1. berndtite (tin disulfide) (P-3m1, trigonal), shear strain of +1.5% between the [11-20] and [1-100] directions: PBE+D3(BJ) static dielectric constant 15.4 [lab value: unstrained SnS2 (P-3m1): static permittivity = 17.8 (in the basal plane)]
2. Pt3S4Se2 (P-3m1, trigonal), (0001) biaxial strain, ε = -1.5%: HSEsol (remark: doubtful: it includes the strain energy of another functional's geometry) energy relative to the unstrained cell -15.56 meV/atom